Simulation summary

tetragonal BST50 (P4mm), neutral Vac_O (site 4 of 4), 30-atom cell / GGA-PBEsol (remark: doubtful: the moment doesn't fit the electron count, so bands are partly filled on this k-mesh) / theoretical widest gap near the Fermi level: 1.753 eV / theoretical gap between filled and empty levels: 0.000 eV; vs experiment: Ba0.5Sr0.5TiO3 (alloy, Pm-3m): optical gap = 3.2 eV (film, spin-coated at 8000 rpm on Si, annealed at 850 C, Tauc plot from reflectance)
MgCdZn2O4 (Pmm2), under -3% of biaxial strain in the (100) plane ({100} on the underlying tetragonal axes) / r²SCAN+rVV10 / theoretical widest gap near the Fermi level: 1.262 eV / theoretical gap between filled and empty levels: 1.262 eV
rhombohedral lanthanum titanium bismuth oxide (La2TiBiO6) (R3), neutral Vac_La (site 2 of 2), 30-atom cell / HSE / theoretical widest gap near the Fermi level: 3.279 eV / theoretical gap between filled and empty levels: 3.279 eV
orthorhombic MgGeN2 (Pna21), Cu substituting for Mg, 1 in 8 / LDA / theoretical widest gap near the Fermi level: 2.088 eV / theoretical gap between filled and empty levels: 0.000 eV; vs experiment: MgGeN2 (Pna21): band gap = 4.28 eV (film, optical transmittance)
monoclinic magnesium hafnium titanium oxide (Mg4HfTiO8) (C2/m) / r²SCAN / theoretical widest gap near the Fermi level: 3.399 eV / theoretical gap between filled and empty levels: 3.399 eV
Sn3SSe5 (P3m1), neutral Se vacancy (site 1 of 5), 36-atom cell / vdW-DF-cx / theoretical widest gap near the Fermi level: 0.220 eV / theoretical gap between filled and empty levels: 0.220 eV; vs experiment: undoped Sn3SSe5 (alloy, P-3m1): optical gap = 1.41 eV (300 K, piezoreflectance)
BeBr2 (P3121), Al substituting for Be, 1 in 9 / HSE06@PBE / theoretical widest gap near the Fermi level: 2.697 eV / theoretical gap between filled and empty levels: 1.234 eV / net spin moment of the cell: 1 μB / largest spin moment on one atom: 0.251 μB
Sb3GaSe4Te2, P_Se (site 1 of 4) in a sheet, 1 in 8 / GGA-PBE / theoretical widest gap near the Fermi level: 0.605 eV / theoretical gap between filled and empty levels: 0.000 eV
orthorhombic MgCaAsI (Pmm2) / GGA-PBEsol / theoretical widest gap near the Fermi level: 1.023 eV / theoretical gap between filled and empty levels: 1.023 eV
hexagonal AlBNP (P-6m2), O_N, 1 in 12 / r²SCAN+rVV10 / theoretical widest gap near the Fermi level: 0.964 eV / theoretical gap between filled and empty levels: 0.000 eV
rhombohedral cadmium tin fluoride (CdSnF6) (R-3), under +1.2% of biaxial strain in the (0001) plane / HSE06@PBE / theoretical widest gap near the Fermi level: 6.035 eV / theoretical gap between filled and empty levels: 6.035 eV
triclinic aluminum gallium oxide (AlGaO3) (P-1) / HSE06@PBE / theoretical widest gap near the Fermi level: 4.785 eV / theoretical gap between filled and empty levels: 4.785 eV; vs experiment: AlGaO3 (alloy, R-3c): band gap = 6.45 eV (film, XPS energy-loss onset)
orthorhombic ordered InTe0.5Se0.5 (Pmn2_1), neutral Se_Te (site 1 of 2), 32-atom cell / HSE06@PBE / theoretical widest gap near the Fermi level: 0.850 eV / theoretical gap between filled and empty levels: 0.850 eV
As2S3, neutral S vacancy (site 2 of 2) in a sheet, 30-atom cell / HSE / theoretical widest gap near the Fermi level: 2.782 eV / theoretical gap between filled and empty levels: 2.782 eV
molybdenum diselenide, P_Se in a sheet, 1 in 24 / HSEsol / theoretical widest gap near the Fermi level: 1.627 eV / theoretical gap between filled and empty levels: 0.348 eV / net spin moment of the cell: 1 μB / largest spin moment on one atom: 0.213 μB
monoclinic ordered Ga0.125Al0.875P (Pm), Ge_P (site 4 of 6), 1 in 16 / rVV10 / theoretical widest gap near the Fermi level: 1.467 eV / theoretical gap between filled and empty levels: 0.000 eV
trigonal ScGe2SbTe5 (P3m1), neutral Sb_Ge (site 2 of 2), 36-atom cell / r²SCAN+rVV10 / theoretical widest gap near the Fermi level: 0.304 eV / theoretical gap between filled and empty levels: 0.000 eV
Zn2SeTe (P-4m2), neutral Te vacancy, 32-atom cell / GGA-PBEsol / theoretical widest gap near the Fermi level: 1.328 eV / theoretical gap between filled and empty levels: 1.328 eV; vs experiment: undoped ZnSe0.5Te0.5 (alloy, F-43m): band gap = 2.12 eV
tetragonal sodium molybdate (I4_1/amd), Li_Na, 1 in 8 / HSE06@PBE / theoretical widest gap near the Fermi level: 6.236 eV / theoretical gap between filled and empty levels: 6.236 eV; vs experiment: undoped Na2MoO4 (Fd-3m): optical gap = 4.57 eV (absorption edge from [F(R)hv]^2 plot, UV-Vis diffuse reflectance)
monoclinic scandium indium aluminum nitride (Sc5InAlN7) (Cm) / GGA-PBEsol / theoretical widest gap near the Fermi level: 0.741 eV / theoretical gap between filled and empty levels: 0.741 eV
cubic cobalt antimony sulfide (P2_13) / PBE0 / theoretical widest gap near the Fermi level: 2.330 eV / theoretical gap between filled and empty levels: 2.330 eV; vs experiment: CoSbS (Pbca): band gap = 0.69 eV (undoped, from high-temperature resistivity, Arrhenius fit of resistivity)
trigonal indium gallium aluminum nitride (InGa4AlN6) (P3m1) / HSE06@PBE / theoretical widest gap near the Fermi level: 2.026 eV / theoretical gap between filled and empty levels: 2.026 eV
ReNCl4 (I4), neutral Cl-on-N antisite, 24-atom cell / rev-vdW-DF2 (remark: doubtful: the moment doesn't fit the electron count, so bands are partly filled on this k-mesh) / theoretical widest gap near the Fermi level: 0.386 eV / theoretical gap between filled and empty levels: 0.000 eV
Ga2AlN3 (Cmc21) / GGA-PBE / theoretical widest gap near the Fermi level: 2.754 eV / theoretical gap between filled and empty levels: 2.754 eV; vs experiment: Ga2AlN3 (alloy, P63mc): band gap = 4.09 eV (film, photoluminescence peak)